NbCr2Si6 [C222], +1% biaxial strain in the (001) plane
functional: GGA-PBE
average volume per atom: 13.2 A^3/atom

Cd4SSeTe2 [P3m1, no. 156]
functional: PET-OMAD-S (machine-learned potential)
average volume per atom: 30.2 A^3/atom

Mo2N [I41/amd], -1.5% biaxial strain in the (001) plane
functional: GGA-PBEsol
average volume per atom: 11.6 A^3/atom
measured: unstrained Mo2N (I41/amd): volume 11.76 Å³/atom (diffraction)

SnPbSSe [Pm, no. 6], ε_biax = -3% in the (001) plane
functional: rev-vdW-DF2
average volume per atom: 25.7 A^3/atom

In5AlSb4As2 [Cm]
functional: PET-OMAD-S (machine-learned potential)
average volume per atom: 31.3 A^3/atom

Al4Ga4P3As5 [Pm, no. 6]
functional: PET-OMat-S (machine-learned potential)
average volume per atom: 22.6 A^3/atom

HfVTi2O8 [Pmm2]
functional: GGA-PBEsol
average volume per atom: 9.9 A^3/atom

VPtTe4 [P2/m]
functional: MACE-MPA-0 (machine-learned potential)
average volume per atom: 27.2 A^3/atom

Fe3Co2Mn [P-3m1], +1% biaxial strain in the (0001) plane
functional: PET-OMat-S (machine-learned potential)
average volume per atom: 11.4 A^3/atom

bcc niobium
functional: vdW-DF-cx
average volume per atom: 17.6 A^3/atom
measured: volume 18.07 Å³/atom (diffraction)

Al5GaP3As3 [P3m1, no. 156], ε_biax = +1% in the (0001) plane
functional: PET-OMat-S (machine-learned potential)
average volume per atom: 22.5 A^3/atom

PbLa2S4 [I-42d, no. 122], ε_biax = -0.8% in the (110) plane
functional: GGA-PBEsol
average volume per atom: 23.1 A^3/atom

Ni3SSe2 [P3m1, no. 156]
functional: GGA-PBE
average volume per atom: 17.4 A^3/atom

Ti3ZrN4 [C2/m, no. 12]
functional: DFT-LDA
average volume per atom: 9.8 A^3/atom

Al3InN4 [P3m1, no. 156], -1.2% uniaxial deformation along [0001]
functional: GGA-PBEsol
average volume per atom: 11.6 A^3/atom

Pt4GeSi [C2/m, no. 12], under 6 GPa
functional: GGA-PBEsol
average volume per atom: 15.4 A^3/atom

Pd2GeSi [P21/m, no. 11], ε_biax = +1.2% in the (001) plane
functional: GGA-PBEsol
average volume per atom: 15.4 A^3/atom

AuHfSiP [P4/nmm, no. 129]
functional: GGA-PBEsol
average volume per atom: 16.5 A^3/atom

rock-salt indium monoselenide
functional: SevenNet-l3i5 (machine-learned potential)
average volume per atom: 26.1 A^3/atom

t-selenium
functional: MACE-MPA-0 (machine-learned potential)
average volume per atom: 32.2 A^3/atom
measured: volume 27.26 Å³/atom (diffraction)

Hg3Ag3P2 [Pmmm]
functional: GGA-PBEsol
average volume per atom: 25.6 A^3/atom

CrMo2TaN4 [P3m1, no. 156], under 6 GPa
functional: r²SCAN
remark: doubtful
average volume per atom: 9.6 A^3/atom

α-bismuth monoiodide
functional: DFT-LDA
average volume per atom: 37.9 A^3/atom
measured: volume 39.31 Å³/atom (diffraction)

SiSn [F-43m, no. 216]
functional: GFN1-xTB (tight binding)
average volume per atom: 27.5 A^3/atom